{"formula": "NbVO5", "sg": "Pmn21, no. 31", "xc": "r2SCAN", "volume per atom [Å³ per atom]": 13.1}
{"formula": "MgSO4", "sg": "I-4, no. 82", "xc": "HSEsol", "volume per atom [Å³ per atom]": 17.5, "measured": "MgSO4 (Pnma): volume = 11.35 Å³/atom (293 K, diffraction)"}
{"formula": "La2Ti2GeO9", "sg": "C2/m", "xc": "r2SCAN+D3(BJ)-ATM", "volume per atom [Å³ per atom]": 12.7}
{"formula": "2H-MoTe2", "sg": "P63/mmc", "case": "-0.5% uniaxial strain along [1-100]", "xc": "LDA", "volume per atom [Å³ per atom]": 24.0, "measured": "unstrained MoTe2 (P63/mmc): volume = 24.96 Å³/atom (diffraction)"}
{"formula": "L10 VPt", "case": "-2% biaxial strain in the (001) plane", "xc": "HSE12s+SOC", "volume per atom [Å³ per atom]": 13.4, "measured": "unstrained VPt (P4/mmm): volume = 14.08 Å³/atom (diffraction)"}
{"formula": "Ca2CuO2F2", "sg": "I4/mmm, no. 139", "xc": "LDA", "volume per atom [Å³ per atom]": 12.2}
{"formula": "MgYNi4", "sg": "F-43m", "xc": "r2SCAN", "volume per atom [Å³ per atom]": 13.9}
{"formula": "Al4P2AsSb", "sg": "Amm2, no. 38", "xc": "LDA", "volume per atom [Å³ per atom]": 22.6}
{"formula": "RbK4CuO2S", "sg": "P4/mmm, no. 123", "xc": "HSE06", "volume per atom [Å³ per atom]": 27.4}
{"formula": "ScNiAl", "sg": "P-62m, no. 189", "xc": "PBEsol", "volume per atom [Å³ per atom]": 15.5}
{"formula": "ordered Ga0.25Al0.75N", "sg": "R-3m, no. 166", "case": "-3% biaxial strain in the (0001) plane", "xc": "r2SCAN", "volume per atom [Å³ per atom]": 8.1}
{"formula": "AlPtS2", "sg": "R-3m, no. 166", "xc": "AM05", "volume per atom [Å³ per atom]": 17.5}
{"formula": "Si6CSn2Ge3", "sg": "C2, no. 5", "xc": "HISS", "volume per atom [Å³ per atom]": 20.3}
{"formula": "MgHg3S2Te2", "sg": "R3m, no. 160", "xc": "OFR2", "volume per atom [Å³ per atom]": 29.6}
{"formula": "NaCaLaF6", "sg": "P3, no. 143", "xc": "PET-OMat-S (machine-learned potential)", "volume per atom [Å³ per atom]": 13.8}
{"formula": "CdZn3O4", "sg": "P3m1", "xc": "PET-MAD-S 1.6 (machine-learned potential)", "volume per atom [Å³ per atom]": 12.8}
{"formula": "PtGe", "sg": "Imm2, no. 44", "xc": "PBEsol", "volume per atom [Å³ per atom]": 18.7, "measured": "PtGe (Pnma): volume = 16.14 Å³/atom (diffraction)"}
{"formula": "BaLaSn2O6", "sg": "Fm-3m, no. 225", "xc": "r2SCAN", "volume per atom [Å³ per atom]": 14.5}
{"formula": "TaW2Mo5", "sg": "I4/mmm, no. 139", "xc": "HISS", "volume per atom [Å³ per atom]": 15.7}
{"formula": "CaLiAs", "sg": "I4/mmm, no. 139", "xc": "optB86b-vdW", "volume per atom [Å³ per atom]": 21.6}
{"formula": "HfSSe", "sg": "P3m1", "case": "-1.5% biaxial strain in the (0001) plane", "xc": "r2SCAN+rVV10", "volume per atom [Å³ per atom]": 23.2}
{"formula": "FeB2O4", "sg": "C2/c, no. 15", "xc": "MS-B86bl", "remark": "not the ground state", "volume per atom [Å³ per atom]": 8.1}
{"formula": "MgCdAl4O8", "sg": "F-43m, no. 216", "xc": "r2SCAN", "volume per atom [Å³ per atom]": 10.0}
{"formula": "Ag4Al", "sg": "Cmmm, no. 65", "xc": "PET-OMat-S (machine-learned potential)", "volume per atom [Å³ per atom]": 18.8}